First-principles data

Q: What does DD-r²SCANH give for rhombohedral ordered In0.5Al0.5Sb in R3m, No. 160?
A: The calculated largest eigenvalue gap in the neighborhood of the Fermi level is 1.128 eV and the calculated E_gap (HOMO-LUMO) is 1.128 eV.

Task: estimate the r2SCAN result for orthorhombic SrCaAl4O8 in Imm2, No. 44.
Answer: calculated largest eigenvalue gap in the neighborhood of the Fermi level 5.042 eV and calculated E_gap (HOMO-LUMO) 5.042 eV

Task: estimate the HSE06 result for monoclinic KBiO2 in C2/c, No. 15.
Answer: calculated largest eigenvalue gap in the neighborhood of the Fermi level 2.721 eV and calculated E_gap (HOMO-LUMO) 2.721 eV

Q: What does r2SCAN give for a Pb(Ti) center in tetragonal SrTiO3 in I4/mcm, No. 140 (site fraction 1/8)?
A: The calculated largest eigenvalue gap in the neighborhood of the Fermi level is 2.391 eV and the calculated E_gap (HOMO-LUMO) is 2.391 eV.
In the lab, undoped SrTiO3 (I4/mcm) shows a band gap of 3.2 eV (single crystal, 4.2 K, spectroscopic ellipsometry).

Task: estimate the HSE06 result for As substituting for S (site 3 of 3) in La3AgSnS7 in P63 (1 in 28).
Answer: calculated largest eigenvalue gap in the neighborhood of the Fermi level 1.435 eV, calculated E_gap (HOMO-LUMO) 0.990 eV, net spin magnetisation per cell 1 Bohr magnetons and largest local spin magnetic moment μ_spin 0.377 Bohr magnetons

Q: What does DD-RSH-CAM give for a W(Mo) center in hexagonal MgMoN2 in P63/mmc, No. 194 (site fraction 1/8)?
A: The calculated largest eigenvalue gap in the neighborhood of the Fermi level is 1.261 eV and the calculated E_gap (HOMO-LUMO) is 1.261 eV.

Q: What does HSEsol give for LiNbO2 in P63/mmc?
A: The calculated largest eigenvalue gap in the neighborhood of the Fermi level is 2.463 eV and the calculated E_gap (HOMO-LUMO) is 2.463 eV.

Task: estimate the HSE06 result for a vanadium atom occupying a molybdenum lattice site in monoclinic InMoO4F in C2/m, No. 12 (site fraction 1/4).
Answer: calculated largest eigenvalue gap in the neighborhood of the Fermi level 2.967 eV, calculated E_gap (HOMO-LUMO) 2.214 eV, net spin magnetisation per cell 1 Bohr magnetons and largest local spin magnetic moment μ_spin 0.759 Bohr magnetons

Q: What does HSE06 give for a neutral V(Cs) center in monoclinic CsCuCdSe2 in C2/m, No. 12 (30-atom supercell)?
A: The calculated largest eigenvalue gap in the neighborhood of the Fermi level is 2.555 eV and the calculated E_gap (HOMO-LUMO) is 0.000 eV.

Q: What does HSE06 give for orthorhombic KMnF3 in Pnma, No. 62 (remark: not the ground state)?
A: The calculated largest eigenvalue gap in the neighborhood of the Fermi level is 3.919 eV, the calculated E_gap (HOMO-LUMO) is 3.919 eV and the largest local spin magnetic moment μ_spin is 4.471 Bohr magnetons.
Experiment gives KMnF3 (Pnma) an ordered moment of 4.8 μB (for Mn, 10 K, neutron powder diffraction).

Q: What does rVV10 give for B substituting for C (site 3 of 3) in AgC4N3 in Ima2 (1 in 32)?
A: The calculated largest eigenvalue gap in the neighborhood of the Fermi level is 2.886 eV and the calculated E_gap (HOMO-LUMO) is 0.076 eV.

Q: What does HSE06 give for a neutral V(As) center (site 4 of 4) in monoclinic Ga2AlBAs4 in Cm, No. 8 (48-atom supercell)?
A: The calculated largest eigenvalue gap in the neighborhood of the Fermi level is 0.438 eV and the calculated E_gap (HOMO-LUMO) is 0.000 eV.

Task: estimate the HSE06 result for a Pb(Sb) center in a sheet of Sb2Te3 (5.56% Pb doping).
Answer: calculated largest eigenvalue gap in the neighborhood of the Fermi level 1.055 eV and calculated E_gap (HOMO-LUMO) 0.000 eV

Q: What does HISS give for a Re(Zn) center in hexagonal ZnTe in P6422, No. 181 (site fraction 1/12)?
A: The calculated largest eigenvalue gap in the neighborhood of the Fermi level is 1.166 eV, the calculated E_gap (HOMO-LUMO) is 1.166 eV, the net spin magnetisation per cell is 1 Bohr magnetons and the largest local spin magnetic moment μ_spin is 0.865 Bohr magnetons.
As measured, undoped ZnTe (F-43m) has a band gap of 2.39 eV (2 K).

Q: What does HSE06+D3(BJ) give for a neutral O interstitial in Hf3SnSe8 in P2/m (24-atom cell)?
A: The calculated largest eigenvalue gap in the neighborhood of the Fermi level is 0.933 eV and the calculated E_gap (HOMO-LUMO) is 0.933 eV.

Task: estimate the HSE06 result for rhombohedral Zn2CrAl3O8 in R-3m, No. 166.
Answer: calculated largest eigenvalue gap in the neighborhood of the Fermi level 5.190 eV, calculated E_gap (HOMO-LUMO) 5.190 eV and largest local spin magnetic moment μ_spin 2.617 Bohr magnetons